Computed values

ordered YTe0.5S0.5 (space group R3m) by r2SCAN → volume per atom 25.0 Å^3/atom
CaFe3O4 (space group Pm-3m) by PBEsol → B0 175 GPa
Ti2V11 (space group R-3m), neutral vacancy on the vanadium sublattice (6-fold site), cell size N_atoms = 52 by HSE06 → DOS near EF (about ±0.4 eV) 0.886 states/eV per atom
WAl5 (space group P6322), Mo replacing W, 1-in-6 replacement by r2SCAN → unit-cell parameter a 4.871 Å, unit-cell edge length c 8.826 Å, average bond length at the dopant site (12 nearest neighbors) 2.773 Å, relative variation of the volume per atom 0.025 %
Zn2GaMg (space group P-1) by HISS → volume per atom 17.0 Å^3/atom
ordered RuGe0.25Si0.75 (space group P4/mmm), (110) face, 8.3 Å slab by HSE06 → DOS near EF (about ±0.2 eV) 0.307 states/eV per atom
spinel ZnCr2Se4 by r2SCAN → largest local magnetic moment (spin contribution) 3.097 Bohr magnetons [observed: ordered moment 3.04 μB (for Cr, at 1.5 K, by neutron diffraction, on a powder)]
VMnRuZn (space group F-43m), (110) surface, 8.3 Å film by r2SCAN (remark: doubtful) → DOS near EF (about ±0.2 eV) 0.610 states/eV per atom, spin polarisation in the vicinity of the Fermi level -23.08 %, largest local magnetic moment (spin contribution) 4.025 Bohr magnetons
ScAlO3 perovskite, (100) face, 7.8 Å slab by r²SCAN+D3(BJ) → theoretical E_gap 3.78 eV
Sr5RhAg2 (space group P-1), Au replacing Rh, 1-in-4 replacement by PET-OMAD-S (machine-learned potential) → substitutional energy -1.23 eV
LaYO3 (space group R-3), (10-11) face, 9.8 Å slab by SG4 → E_vac − E_CBM 1.01 eV
TaRuFeAl (space group F-43m), (110) face, 17.0 Å slab by LDA → electron work function 4.84 eV
CdAl2SnO6 (space group R3), neutral vacancy on the Cd sublattice, 40-atom supercell, referenced to the pure elements by r2SCAN → formation energy 5.87 eV
LaAl3Ge2 (space group P63/mmc), neutral antisite Al on the La sublattice, 48-atom supercell, referenced to the pure elements by PET-OMat-S (machine-learned potential) → formation energy 3.76 eV
Fe15Co (space group Pm-3m) by PBEsol → unit-cell parameter a 5.581 Å
UIrSn (space group P-62m), (10-10) face, 6.3 Å slab by HSE06 → DOS near EF (about ±0.2 eV) 0.265 states/eV per atom, spin polarisation in the vicinity of the Fermi level 20.25 %, largest local magnetic moment (spin contribution) 2.421 Bohr magnetons